| crystal | symmetry | case | functional | remark | result | measured |
|---|---|---|---|---|---|---|
| La2Rh3Ag | R-3m | - | r²SCAN+D3(BJ)-ATM | - | density of states within about 0.2 eV of the Fermi level 0.579 states/eV per atom | - |
| Ru | - | - | BEEF-vdW | - | density of states within about 0.2 eV of the Fermi level 0.880 states/eV per atom; mean Fermi velocity 6.080 10⁵ m/s | - |
| AgF2 | Cmce | - | optB88-vdW | doubtful: a missing or small moment may come from starting with too little spin, or none | density of states within about 0.2 eV of the Fermi level 0.695 states/eV per atom | - |
| SrCd5Bi4 | P-3m1 | ε_[11-20] = +1%, uniaxial | r2SCAN | - | density of states within about 0.2 eV of the Fermi level 0.229 states/eV per atom; energy relative to the unstrained cell 0.215 meV/atom; uniaxial stress, positive in tension 0.301 GPa | - |
| HfMo5 | Cmmm | - | PBEsol | - | density of states within about 0.2 eV of the Fermi level 0.466 states/eV per atom; shear modulus (Hill average) 107.6 GPa; Young's modulus (Hill average) 281.3 GPa; Poisson's ratio (Hill average) 0.307; longitudinal speed of sound in a polycrystal 5.826 km/s; transverse speed of sound in a polycrystal 3.072 km/s | - |
| 1T-NbSe2 | P-3m1 | ε_[1-100] = +2.4%, uniaxial | GFN1-xTB (tight binding) | - | density of states within about 0.2 eV of the Fermi level 1.217 states/eV per atom; mean Fermi velocity 2.029 10⁵ m/s; energy relative to the unstrained cell 1.461 meV/atom; uniaxial stress, positive in tension 1.091 GPa | - |
| Re3Ge | I4/mmm | - | r²SCAN-L | - | density of states within about 0.2 eV of the Fermi level 1.156 states/eV per atom; mean Fermi velocity 3.892 10⁵ m/s | - |
| AgCu | P4/mmm | - | HSE06 | - | density of states within about 0.2 eV of the Fermi level 0.225 states/eV per atom | - |
| Nb6MoPd | Cmmm | at 12 GPa | rVV10 | - | density of states within about 0.2 eV of the Fermi level 0.777 states/eV per atom | - |
| CrCu5 | Cmmm | in the unit cell of CrNi5 | LDA | - | density of states within about 0.2 eV of the Fermi level 0.568 states/eV per atom; spin polarisation near the Fermi level 1.14 %; largest spin moment on one atom 2.429 μB | - |
| Hf4Ni | Ibam | - | PBEsol | - | density of states within about 0.2 eV of the Fermi level 0.892 states/eV per atom | - |
| A15 Mo3Pt | Pm-3n | - | WC+SOC | - | density of states within about 0.2 eV of the Fermi level 0.935 states/eV per atom | - |
| Cu5SnSi | P4/mmm | - | MS1 | - | density of states within about 0.2 eV of the Fermi level 0.284 states/eV per atom | - |
| Zn2Al3 | P-3m1 | in the unit cell of Au2Al3 | optB86b-vdW | doubtful | density of states within about 0.2 eV of the Fermi level 0.443 states/eV per atom | - |
| Nb4TaC5 | I4/m | - | revTPSS | - | density of states within about 0.2 eV of the Fermi level 0.362 states/eV per atom | - |
| Nb3MoRu2 | P4/mmm | +1% biaxial strain in the (001) plane | HSE06 | - | density of states within about 0.2 eV of the Fermi level 0.449 states/eV per atom | - |
| Fe5Ga2Ge | I4/mmm | - | TASK | - | density of states within about 0.2 eV of the Fermi level 0.742 states/eV per atom; spin polarisation near the Fermi level -62.99 %; largest spin moment on one atom 2.730 μB | - |
| UNi2In | Fm-3m | - | r2SCAN | - | density of states within about 0.2 eV of the Fermi level 1.406 states/eV per atom; mean Fermi velocity 1.956 10⁵ m/s | - |
| VCo3B2 | P6/mmm | - | TASK | - | density of states within about 0.2 eV of the Fermi level 0.702 states/eV per atom | - |
| Co2Ga2Ge | P-3m1 | - | SG4 | - | density of states within about 0.2 eV of the Fermi level 0.656 states/eV per atom | - |
| FeAl5 | P-62m | - | r2SCAN | - | density of states within about 0.2 eV of the Fermi level 0.344 states/eV per atom; spin polarisation near the Fermi level 68.80 %; largest spin moment on one atom 1.136 μB | - |
| Fe3S4 | C2/m | on the lattice of Fe3Se4 | r²SCAN+rVV10 | - | density of states within about 0.2 eV of the Fermi level 0.648 states/eV per atom; spin polarisation near the Fermi level -3.27 %; largest spin moment on one atom 2.376 μB | unstrained Fe3S4 (Fd-3m): ordered moment 3 μB (for Fe, 10 K, neutron powder diffraction) |
| AgCuAl4 | C2/m | - | r2SCAN | - | density of states within about 0.2 eV of the Fermi level 0.331 states/eV per atom | - |
| Y2FeO4 | I4/mmm | - | PBEsol+SOC | - | density of states within about 0.2 eV of the Fermi level 0.281 states/eV per atom; largest spin moment on one atom 2.255 μB; largest orbital moment on one atom, in size 0.027 μB | - |